DFT results

ordered Mg0.8Cd0.2S (No. 119) by DD-r2SCANH with spin-orbit coupling → computed band-gap energy 4.71 eV
Al2Si7C7N2 (No. 31) by DD-r2SCANH → computed band-gap energy 2.71 eV
nickel oxyhydroxide (NiO(OH)) (No. 8) by r2SCAN+U → maximum local magnetic moment 1.01 Bohr magnetons, saturation magnetization 0.35 T, lowest energy among non-FM spin configurations, referenced to FM 3.4 meV per magnetic atom
beryllium chloride (BeCl2) (No. 217) by PBE0 → ΔEf -1.53 eV per atom [measured: BeCl2 (SiS2 type, Ibam): formation enthalpy = -494 kJ/mol]
Zn3TeSe2 (No. 44) by r2SCAN → B0 59 GPa
tin selenide (SnSe) (No. 194) by r2SCAN+rVV10 → volume 27.1 Å³ per atom [measured: SnSe (Fm-3m): volume = 27.27 Å³/atom (diffraction)]
GaSe (I4/mcm) by an independent-particle absorption spectrum (r2SCAN, shifted to HSE06's gap) → computed absorption onset relative to the band gap 1.45 eV, birefringence at 589 nm 0.028, n(589 nm) 3.76 [measured: GaSe (phase not stated): size of the birefringence = 0.35 (at 1000 nm, approximate value), refractive index = 3 (at 514 nm)]
2H-WTe2 (P63/mmc) by HSE06, on the structure from r2SCAN+D4, of the electrons alone, at long wavelengths → birefringence Δn calculated with HSE06 1.334, refractive index from the HSE06 hybrid functional 3.691